KGa2Al2 (I4/mmm, no. 139)
functional: r2SCAN meta-GGA
volume: 21 Å³/atom

GaS (R-3m, no. 166)
functional: HSE06 hybrid DFT
calculated minimum vertical gap between the valence and conduction bands: 2.58 eV
measured: GaS (3-layer polytype, R-3m): band gap = 2.55 eV (film, room-temperature photoluminescence)

SrMgZn4P4 (C2/m, no. 12)
functional: r2SCAN meta-GGA
enthalpy of formation: -0.6 eV atom⁻¹

SmVO4 (I4_1/amd, no. 141), temperature: 300
functional: Boltzmann equation in PET-OMat, on a structure that the potential relaxed and DFT didn't
mean LTC at 300 K (phonon Boltzmann equation, machine-learned force field): 6.75 W m⁻¹ K⁻¹
largest eigenvalue of the κ_l tensor at 300 K (MLIP + BTE): 8.83 W m⁻¹ K⁻¹
smallest eigenvalue of κ_lat (ML potential, phonon BTE, T = 300 K): 5.71 W m⁻¹ K⁻¹
κ_ph anisotropy ratio (max/min, 300 K, MLFF + BTE): 1.55
average isotopically pure lattice thermal conductivity at 300 K (BTE, machine-learning potential): 6.82 W m⁻¹ K⁻¹
phonon ⟨Γ/ω⟩ at 300 K (MLIP, BTE): 2.1 %

anti-rutile Ti2N
functional: r²SCAN+rVV10
magnetization M: 0.0 Bohr magnetons per atom

K2Na2Se3S3 (P1)
functional: an optimally tuned hybrid with spin-orbit coupling
calculated energy gap: 2.6 eV

CsPtI5 (C2/m)
functional: r²SCAN+rVV10
density ρ: 5.89 g/cc
energy relative to competing phases: 31 meV atom⁻¹
atomization energy per atom: 2.68 eV atom⁻¹

Pd3Pb (I4/mmm)
functional: r2SCAN meta-GGA
density ρ: 13.00 g/cc
energy relative to competing phases: 37 meV atom⁻¹
atomization energy per atom: 4.06 eV atom⁻¹
N(E_F): 0.34 per eV per atom
measured: Pd3Pb (zvyagintsevite, Pm-3m): density = 13.32 g/cm³

Mg2CoH6 (Fm-3m, no. 225)
functional: DFT (PBEsol)
density ρ: 2.98 g/cc
N(E_F): 0.24 per eV per atom

Li2Ag2Sn (R-3m, no. 166)
functional: r2SCAN meta-GGA
a* − b*: -31

CsPbBiS3 (P3m1, no. 156)
functional: HSE06 hybrid DFT
calculated minimum vertical gap between the valence and conduction bands: 1.77 eV
calculated energy gap including spin-orbit interaction: 1.12 eV

Pt2ZnGe3 (P-4m2, no. 115)
functional: isotropic Eliashberg theory in PBEsol
isotropic Eliashberg T_c: 0.5 K

Rb3YP2 (Ibam, no. 72)
functional: r2SCAN meta-GGA
density ρ: 2.98 g/cc
energy relative to competing phases: 8 meV atom⁻¹
atomization energy per atom: 2.99 eV atom⁻¹

MgSb2Te3I2 (P-3m1)
functional: r²SCAN+rVV10
volume: 34 Å³/atom

Ca2Rh2Zn (C2/c, no. 15)
functional: r2SCAN meta-GGA
enthalpy of formation: -0.5 eV atom⁻¹

RaF2 (Fm-3m)
functional: r2SCAN meta-GGA
density ρ: 6.72 g/cc
energy relative to competing phases: -824 meV atom⁻¹
atomization energy per atom: 5.15 eV atom⁻¹
measured: density = 6.7 g/cm³ (cubic, 298 K)